[SOGGA11] C10H6O6 (C2/c, #15), under 3 GPa: harmonic average of the effective mass of holes over crystal directions = 2.574 m0
[BKS (force field)] moganite (SiO2) (C2/c, #15), ε_biax = -0.8% in the (010) plane (remark: doubtful): average volume per atom = 12.0 Å3/atom; vs experiment: unstrained SiO2 (C2/c): volume = 12.67 Å³/atom (298 K, diffraction)
[DFT-PBEsol] intermetallic ZrTi6Sn4 (R-3m, #166), ε_biax = +1% in the (0001) plane: DOS near E_F (about ±0.4 eV) = 1.065 states/eV per atom, elastic strain energy = 2.702 meV/atom, mean biaxial stress (tension positive) = 2.381 GPa
[DFT-r2SCAN] Rb2LiNiF6 (rubidium lithium nickel fluoride) (Fm-3m, #225): magnetic moment = 0.10 μ_B/atom
[r2SCAN0] SbAs3Te6 (P21/m, #11), ε_biax = +1.2% in the (001) plane: computed bandgap energy = 1.42 eV
[optB86b-vdW] NiS2 (P63mc), -2.4% uniaxial strain along [11-20]: DOS near E_F (about ±0.2 eV) = 0.364 states/eV per atom
[GFN1-xTB (tight binding)] Pb3SnSe2Te2 (P4/mmm, #123), +0.75% strain applied along the [110] axis: elastic strain energy = 1.460 meV/atom, applied uniaxial stress (σ > 0 for tension) = 2.271 GPa
[DFT (LDA)] CS2 (Pbcn, #60): harmonic average of the effective mass of holes over crystal directions = 1.489 m0
[DFT-r2SCAN] ZnSc2HfO6 (P-6m2): enthalpy of formation = -3.18 eV/atom
[MACE-MPA-0 (machine-learned potential)] TiAu2Ag6 (C2/m): incompressibility = 91 GPa
[rVV10] C10H6Cl2N2S2 (P-1, #2), under 2 GPa: electron effective mass m* = 0.76 m0
[DFT (LDA)] ordered Hf0.5Ti0.5VGe (Cmmm, #65) (remark: doubtful: it includes the strain energy of another functional's geometry): enthalpy of formation = -0.62 eV/atom
[DFT-r2SCAN] Ti4NbN4 (titanium niobium nitride) (I4/m, #87): computed bandgap energy = 0.00 eV
[DFT-HSE06] InNiGaF6 (P312): incompressibility = 38 GPa
[PET-OMat-S+D3(BJ) (machine-learned potential)] Ti3InN (Pm-3m): enthalpy of formation = -0.97 eV/atom
[DFT-PBEsol] LiO4Cl (P42/nmc, #137): enthalpy of formation = -0.62 eV/atom; vs experiment: LiO4Cl (Pnma): formation enthalpy = -92 kcal/mol